Formula  Space group  Case  observed  Method  Remark  Formation energy [eV/atom]
orthorhombic Ba2BiInSe5  #36  -  -  r2SCAN0  -  -1.5
AlCl3  C2/m  -  formation enthalpy -694 kJ/mol (298 K)  vdW-DF-cx  -  -1.7
Cs3Bi2Br9  P-3m1  -  -  r2SCAN+D3  -  -1.4
berthierite (FeSb2S4)  -  -  formation enthalpy -256.2 kJ/mol (298.15 K, critical compilation of equilibrium and calorimetric data)  r2SCAN  -  -0.3
perovskite ytterbium ferrite  -  -  -  B3LYP  -  -2.6
hexagonal Lu5Si3  #193  -  -  BEEF-vdW, with its ensemble's spread  -  -0.7
6H-Ba3ZnSb2O9  -  -  -  HSE06, corrected for spin-orbit coupling  -  -2.1
orthorhombic Ni3B (trinickel boride)  #62  -  formation enthalpy -88.9 kJ/mol (orthorhombic, 298 K)  MACE-MPA-0 (a learned potential that was trained on PBE), at its own relaxed structure and not DFT's  -  -0.3
InBr  Cmcm  -  formation enthalpy -175.3 kJ/mol (298.15 K)  r2SCAN+D4  -  -0.8
cubic Ba4Cu3Ge20  #223  -  -  HSE06  -  -0.3
B3 beryllium selenide  -  -  -  revTPSS  -  -0.8
GdC2  I4/mmm  -  formation enthalpy -25 kcal/mol, or -0.361 eV/atom (298 K)  LDA  -  -0.2
hexagonal RbSc(SeO3)2  #186  -  -  BLYP  -  -1.8
1T-zirconium disulfide  #164  on the r2SCAN+rVV10 structure  formation enthalpy -569 kJ/mol (trigonal)  RPA  from hcp Zr  -1.7
Ni3S4  Fd-3m  -  formation enthalpy -301.1 kJ/mol (298.15 K, assessed value in thermochemical tables)  vdW-DF2  -  -0.4
cubic CeIn3  #221  -  formation enthalpy -47.88 kcal/mol, or -0.5191 eV/atom (AuCu3 type, 298 K, DTA)  PET-OMat (a learned potential that was trained on PBE), at its own relaxed structure and not DFT's  -  -0.4